Computed values

[LDA] trigonal K₂PdC₂ (space group P3̄m1, #164), +2.4% uniaxial strain along [0001]: atomic volume = 23 Å3/atom
[r²SCAN] beta-potassium carbonate: atomic volume = 16 Å3/atom [measured: K2CO3 (P21/c): volume 15.71 Å³/atom (diffraction)]
[HSE06@PBE] stannous sulfate (SnSO₄), 2D slab, +0.5% biaxial strain in its plane: electron affinity χ = 3.2 eV
[rSCAN] monoclinic magnesium titanate (MgTiO₃) (space group C2/m, #12): hole conductivity effective mass (directional harmonic mean) = 2.280 mₑ
[PBE+U] LiCuFeF6 (space group P42nm): lattice constant a = 4.660 Å, c lattice constant = 9.455 Å
[PBE] TaPtS₄, 2D slab, +3% biaxial strain in its plane (remark: without LO-TO splitting): highest Γ-point phonon frequency = 322 cm^-1
[r²SCAN] SnSi5C4Ge2 (space group P3m1), +1.5% biaxial strain in the (10-10) plane, other dimensions held: density of states N(E) averaged over approximately EF ± 0.4 eV = 0.131 states/eV per atom, energy relative to the unstrained structure = 6.523 meV/atom, average in-plane stress (tensile positive) = 4.818 GPa
[PET-MAD-S 1.6 (machine-learned potential)] tetragonal TiTaC₂ (space group P4/mmm, #123): lowest ω_opt(Γ) (< 0 if imaginary) = 189.6 cm^-1
[PBEsol] trigonal ordered InP₀.₅As₀.₅ (space group P3m1, #156) (remark: doubtful: the k-mesh, or the interpolation on it, may be too coarse): modulus of rigidity (Hill average) = 24.39 GPa, VRH-averaged elastic modulus E = 64.06 GPa, elastic stiffness coefficient c11 = 94.18 GPa, elastic stiffness coefficient c12 = 49.44 GPa, Poisson's ratio (Hill) = 0.313, empirical Vickers hardness estimate = 3.683 GPa
[PBE] orthorhombic GeHf₂O₆ (space group C222, #21) (remark: doubtful): hole conductivity effective mass (directional harmonic mean) = 2.824 mₑ
[PBE] cubic ordered Si₀.₃₇₅Ge₀.₆₂₅ (space group P4̄3m, #215), +0.5% biaxial strain in the (001) plane: calculated lowest direct bandgap = 0.515 eV
[PET-OMAD-S (machine-learned potential)] Ta2Hf2CN3 (space group P-6m2) (remark: without LO-TO splitting): highest Γ-point phonon frequency = 603 cm^-1
[SevenNet-0 (machine-learned potential)] cubic Pt₃Al₇ (space group Im3̄m, #229) (remark: without LO-TO splitting): highest Γ-point phonon frequency = 366 cm^-1
[PET-OMat-S+D3(BJ) (machine-learned potential)] monoclinic ordered AlSe₀.₇₅S₀.₂₅ (space group Cm, #8): E_f = -0.7 eV/atom
[PBE] monoclinic ordered In₀.₅Ga₀.₅AlO₃ (space group Cm, #8) (remark: doubtful): hole conductivity effective mass (directional harmonic mean) = 3.930 mₑ
[PBE] Hf3ZrO8 (space group Amm2), +1.6% uniaxial strain along [100], other dimensions held (remark: doubtful): hole conductivity effective mass (directional harmonic mean) = 1.676 mₑ
[rVV10] trigonal Mo₃S₄Se₂ (space group P3̄m1, #164): density ρ = 5.480 g cm⁻³, mean nearest-neighbour distance = 2.480 Å, lattice constant a = 3.277 Å, c lattice constant = 18.71 Å, Mo-site bond length averaged over the 6 nearest neighbours = 2.498 Å
[PBE+D3(BJ)] trigonal Sn₃SSe₅ (space group P3m1, #156): effective mass of electrons = 0.28 mₑ
[PBE] hexagonal Tm₅NiPb₃ (space group P6₃/mcm, #193): E_f = -0.5 eV/atom
[PBE+D3(BJ)] LaNbS4 (space group Cm) (remark: doubtful): density of states N(E) averaged over approximately EF ± 0.2 eV = 0.278 states/eV per atom
[r²SCAN] tetragonal Cs₂ScTa₂O₈ (space group P4/mmm, #123): calculated E_gap = 0.0 eV
[PBE] orthorhombic HfZr₂TaSi₄ (space group Pmm2, #25) (remark: doubtful: it includes the strain energy of another functional's geometry): E_f = -0.4 eV/atom
[HSE06@PBE] trigonal magnesium sulfide (MgS) (space group P3m1, #156), +1% biaxial strain in the (0001) plane: calculated E_gap = 4.2 eV
[PBEsol] rhombohedral Mo₂NbW₂C₅ (space group R3̄m, #166), at 10 GPa: calculated E_gap = 0.0 eV
[PBE] InGa3C3 (space group P-6m2): density of states N(E) averaged over approximately EF ± 0.2 eV = 0.282 states/eV per atom
[PBEsol] rock-salt hafnium carbide: density ρ = 12.91 g cm⁻³, mean nearest-neighbour distance = 2.305 Å, lattice constant a = 4.611 Å, Hf-site bond length averaged over the 6 nearest neighbours = 2.305 Å [measured: density 12.67 g/cm³ (NaCl type, X-ray density), a = 4.641 Å]
[PBEsol] BaCaSb4O12 (space group P-31m): lattice constant a = 5.305 Å, c lattice constant = 10.81 Å, density ρ = 5.398 g cm⁻³, mean nearest-neighbour distance = 2.066 Å
[PBEsol] monoclinic ordered SnS₀.₅Se₁.₅ (space group C2, #5): E_f = -0.3 eV/atom
[PBE] orthorhombic Cu₃CSe (space group Amm2, #38): density of states N(E) averaged over approximately EF ± 0.2 eV = 0.496 states/eV per atom
[SevenNet-l3i5 (machine-learned potential)] tetragonal Mg₂PtZn (space group P4/mmm, #123) (remark: doubtful: it relaxed to a cell whose proportions differ from the given one's by over 8%): E_f = -0.5 eV/atom
[PBEsol] orthorhombic ordered Sc₀.₅In₀.₂₅Al₀.₂₅N (space group Pmmm, #47), at 20 GPa: effective mass of electrons = 0.24 mₑ
[PET-OMat-S (machine-learned potential)] wurtzite indium phosphide, +4.5% uniaxial strain along [0001]: atomic volume = 27 Å3/atom [measured: unstrained InP (F-43m): volume 25.03 Å³/atom (diffraction)]